ordered Rb0.5K1.5NaAs (P3m1)
functional: HSE06 hybrid DFT
theoretical band gap: 0.68 eV

AuBiO2 (C2/m)
functional: r2SCAN+D4
theoretical band gap: 1.35 eV

CaZnAgGa (F-43m)
functional: r2SCAN meta-GGA
theoretical band gap: 0.00 eV

rhombohedral Lu$_{6}$WO$_{12}$ (R$\bar{3}$)
functional: r2SCAN meta-GGA
theoretical band gap: 3.05 eV

Na3HF2 (Immm), +1.6% uniaxial strain along [001]
functional: GW (G0W0 from r2SCAN)
theoretical band gap: 8.32 eV

tetragonal TaV$_{3}$Pt$_{4}$ (I4/mmm)
functional: HISS
theoretical band gap: 0.00 eV

Li2ScO2F (P-3m1)
functional: DSH
theoretical band gap: 7.89 eV

monoclinic HfZrPt$_{2}$Se$_{4}$Te$_{4}$ (Cm)
functional: vdW-DF-cx
theoretical band gap: 0.00 eV

rhombohedral InGa$_{2}$BP$_{4}$ (R3m), ε$_{biax}$ = -0.5% in the (0001) plane
functional: GW (G0W0 from HSE06)
theoretical band gap: 1.11 eV

orthorhombic Bi$_{2}$WO$_{6}$ (Aea2)
functional: GW (G0W0 from HSE06)
theoretical band gap: 3.75 eV

rhombohedral SrMgSe$_{2}$ (R3m), using the CaMgSe$_{2}$ cell parameters
functional: DFT (PBEsol)
theoretical band gap: 1.98 eV

zircon-type HfSiO$_{4}$, ε$_{biax}$ = +3% in the (001) plane
functional: SCAN0
theoretical band gap: 7.95 eV
experimental value: unstrained HfSiO4 (amorphous): band gap = 6.0 eV

monoclinic CaYAu$_{2}$Li$_{2}$ (Cm)
functional: DFT (PBEsol)
theoretical band gap: 0.00 eV

trigonal InGa$_{5}$PBi$_{5}$ (P3m1)
functional: r2SCAN meta-GGA
theoretical band gap: 0.00 eV

cubic MgY$_{3}$C (Pm$\bar{3}$m)
functional: HSE06 hybrid DFT
theoretical band gap: 0.00 eV

monoclinic K$_{4}$H$_{2}$ClBr (P2/m), ε$_{biax}$ = -3% in the (001) plane
functional: HSE06 hybrid DFT
theoretical band gap: 4.68 eV

chalcopyrite ZnSiAs$_{2}$ (I$\bar{4}$2d), pressure: 3 GPa
functional: DFT (PBEsol)
theoretical band gap: 0.95 eV
experimental value: ZnSiAs2 (chalcopyrite, I-42d) at ambient pressure: band gap = 1.7 eV (298 K)

monoclinic Cs$_{2}$Al$_{2}$P$_{2}$S (C2/m)
functional: HSE06 hybrid DFT
theoretical band gap: 2.58 eV

scheelite LuVO$_{4}$, ε$_{biax}$ = -1% in the (110) plane
functional: HSE06 hybrid DFT
theoretical band gap: 4.12 eV
experimental value: LuVO4 (I41/amd): optical gap = 3.76 eV (at an unstated temperature, by optical absorption, on a single crystal)

Al3Ga2PAs4 (Imm2), at 2 GPa
functional: DFT (PBEsol)
theoretical band gap: 1.25 eV

hexagonal ScAlCO (P6$_{3}$mc), +1.6% uniaxial strain parallel to [1$\bar{1}$00]
functional: DFT-LDA
theoretical band gap: 1.04 eV

W3Cr5 (P4/mmm)
functional: LAK
theoretical band gap: 0.00 eV

rhombohedral SrGeTe$_{2}$ (R$\bar{3}$m), using the CaGeTe$_{2}$ cell parameters
functional: SCAN0
theoretical band gap: 2.85 eV

CaMnF6 (R-3), -4.5% uniaxial strain along [0001]
functional: DFT-LDA
theoretical band gap: 2.40 eV

tetragonal SiO$_{2}$ (I4$_{1}$/amd)
functional: HSE06 hybrid DFT
theoretical band gap: 8.36 eV
experimental value: SiO2 (phase not stated): band gap = 9.0 eV (300 K)

cubic CsI (Fm$\bar{3}$m)
functional: DFT (PBEsol)
theoretical band gap: 3.89 eV
experimental value: CsI (Pm-3m): band gap = 6.2 eV

orthorhombic RbCsMgBr$_{3}$Cl (Imm2)
functional: DD-r2SCANH
theoretical band gap: 7.10 eV

ordered PbS0.25Se0.25Te0.5 (R3m)
functional: HSE06 hybrid DFT
theoretical band gap: 1.47 eV

Ta2Ru3In (P4/mmm)
functional: r2SCAN meta-GGA
theoretical band gap: 0.00 eV

tetragonal YCu$_{4}$Ga$_{2}$ (I4/mmm), using the YCu$_{4}$Al$_{2}$ cell parameters
functional: WC
theoretical band gap: 0.00 eV

triclinic MgSc$_{2}$Se$_{2}$Te$_{2}$ (P1), using the MgGa$_{2}$Se$_{2}$Te$_{2}$ cell parameters
functional: HSE06 hybrid DFT
theoretical band gap: 2.01 eV

tetragonal SrAgCuGe$_{2}$ (I$\bar{4}$m2)
functional: HSE06 hybrid DFT
theoretical band gap: 0.00 eV